DFT results

In experiments on AlSb (F-43m), the volume is 28.86 Å³/atom (diffraction). We ran PBE+D3(BJ) on AlSb (F-43m) and found that its volume is 29 Å³ per atom. When rhombohedral SnPbGe2 (#160) is calculated with PBE, the volume is 32 Å³ per atom. When rhombohedral ordered RuGe0.25Si0.75 (#146) (biaxially strained by +1% in the (0001) plane) is calculated with PET-OMat-S (machine-learned potential), the volume is 14 Å³ per atom. When monoclinic NaScMn4As4 (#12) (biaxially strained by +1% in the (010) plane) is calculated with PBEsol, the volume is 16 Å³ per atom. We ran rigid-ion Morse (force field) on tetragonal ordered Ba0.5Sr0.25Ca0.25TiO3 (#139) (biaxially strained by -2% in the (110) plane) and found that its volume is 12 Å³ per atom. We ran revPBE on orthorhombic Hg3S2Se (#44) and found that its volume is 29 Å³ per atom. In the lab, unstrained CuGaO2 (R-3m) shows a volume of 11.32 Å³/atom (diffraction). When rhombohedral CuGaO2 (#160) (biaxially strained by +3% in the (0001) plane) is calculated with MACE-MPA-0 (machine-learned potential), the volume is 13 Å³ per atom. We ran WC on tetragonal InAgSe (#123) (at p = 15 GPa) and found that its volume is 22 Å³ per atom. When monoclinic TiPtSi2 (#6) is calculated with PBEsol, the volume is 15 Å³ per atom. When rhombohedral KRbCd2O3 (#166) (at p = 3 GPa) is calculated with PBE, the volume is 24 Å³ per atom. When zinc-blende SiGe (F-43m) is calculated with PBE, the volume is 22 Å³ per atom. When monoclinic ordered SnGe0.5Si1.5N4 (#6) (biaxially strained by -2% in the (001) plane) is calculated with SevenNet-l3i5 (machine-learned potential), the volume is 13 Å³ per atom. When trigonal ordered CdS0.5Se0.5 (#156) (biaxially strained by +0.8% in the (10-10) plane) is calculated with PET-OMat-S (machine-learned potential), the volume is 28 Å³ per atom. We ran PBE on orthorhombic MgAl2 (#65) and found that its volume is 18 Å³ per atom. We ran PET-OMAD-S (machine-learned potential) on As2GaAl2N5 (R3m) and found that its volume is 13 Å³ per atom. When tetragonal Cd3SeTe2 (#119) is calculated with PBEsol+D3, the volume is 31 Å³ per atom.